Ca-Y-Zn compound Ca<sub>2</sub>YZn<sub>3</sub> in P4/mmm, #123
functional: r2SCAN
remark: doubtful
ħω_p,c: 4.204 eV

Sc<sub>2</sub>SnO (scandium tin oxide) in R-3m, #166
functional: r2SCAN
remark: doubtful
ħω_p,c: 2.683 eV
ρλ along the c-axis: 41.93 10⁻¹⁶ Ω m²

BaPt2In in R-3m
functional: r2SCAN
remark: doubtful
ħω_p,c: 2.106 eV
ρλ along the c-axis: 65.43 10⁻¹⁶ Ω m²

Ta-Co-Al compound Ta<sub>2</sub>CoAl<sub>3</sub> in R-3m, #166
functional: PBEsol
remark: doubtful
ħω_p,c: 3.674 eV

Rh-Cu-Al compound RhCu<sub>2</sub>Al in P4mm, #99
functional: PBEsol
ħω_p,c: 3.754 eV
bulk resistivity × MFP, directional mean: 12.38 10⁻¹⁶ Ω m²
resistivity–mean free path product in the basal plane: 10.14 10⁻¹⁶ Ω m²
ρλ along the c-axis: 22.12 10⁻¹⁶ Ω m²
Poisson's ratio from the Hill-averaged bulk and shear moduli: 0.350

BaLaAg2Sb2 in P-3m1, on the lattice of BaLaPd2Sb2
functional: r2SCAN
remark: doubtful: two programs disagree under PBEsol
ħω_p,c: 0.483 eV
ρλ along the c-axis: 553.9 10⁻¹⁶ Ω m²

TiNbGe (titanium niobium germanide) in P4/nmm, #129
functional: r2SCAN
remark: doubtful
ħω_p,c: 2.891 eV
ρλ along the c-axis: 25.72 10⁻¹⁶ Ω m²

delafossite CoO<sub>2</sub>Pd in R-3m, #166, under 10 GPa pressure
functional: PBEsol
remark: doubtful: two programs disagree under PBEsol
ħω_p,c: 0.275 eV
ρλ along the c-axis: 3447 10⁻¹⁶ Ω m²
observed: CoO2Pd (R-3m) at ambient pressure: plasma energy = 0.285 eV (single crystal, along c, 295 K, polarized reflectance)

V2PdN in R-3m
functional: r2SCAN
remark: doubtful
ħω_p,c: 3.854 eV
ρλ along the c-axis: 12.78 10⁻¹⁶ Ω m²

Mg-V-Rh compound MgV<sub>2</sub>Rh<sub>3</sub> in P4/mmm, #123
functional: PBEsol
ħω_p,c: 4.197 eV
bulk resistivity × MFP, directional mean: 7.561 10⁻¹⁶ Ω m²
resistivity–mean free path product in the basal plane: 6.531 10⁻¹⁶ Ω m²
ρλ along the c-axis: 11.04 10⁻¹⁶ Ω m²
Poisson's ratio from the Hill-averaged bulk and shear moduli: 0.311
speed of sound (longitudinal, polycrystalline): 5.722 km/s

Ba<sub>2</sub>CuN<sub>2</sub> (barium copper nitride) in I4/mmm, #139
functional: r2SCAN
remark: doubtful: two programs disagree under PBEsol
ħω_p,c: 0.269 eV
ρλ along the c-axis: 2091 10⁻¹⁶ Ω m²

Ca2Zn3 in P-3m1
functional: r2SCAN
remark: doubtful
ħω_p,c: 4.125 eV

Ba-Ga compound Ba<sub>2</sub>Ga in I4/mmm, #139
functional: PBEsol
remark: doubtful
ħω_p,c: 2.257 eV

Rh-Al compound Rh<sub>5</sub>Al in P4/mmm, #123
functional: r2SCAN
remark: doubtful
ħω_p,c: 5.071 eV

V<sub>2</sub>Te (vanadium telluride) in I4/mmm, #139
functional: PBEsol
remark: doubtful: two programs disagree under PBEsol
ħω_p,c: 4.304 eV
ρλ along the c-axis: 11.22 10⁻¹⁶ Ω m²

Ir-Ni compound IrNi in P4/mmm, #123, cell parameters taken from IrRh
functional: r2SCAN+rVV10
ħω_p,c: 6.069 eV
bulk resistivity × MFP, directional mean: 5.383 10⁻¹⁶ Ω m²
resistivity–mean free path product in the basal plane: 4.960 10⁻¹⁶ Ω m²
ρλ along the c-axis: 6.490 10⁻¹⁶ Ω m²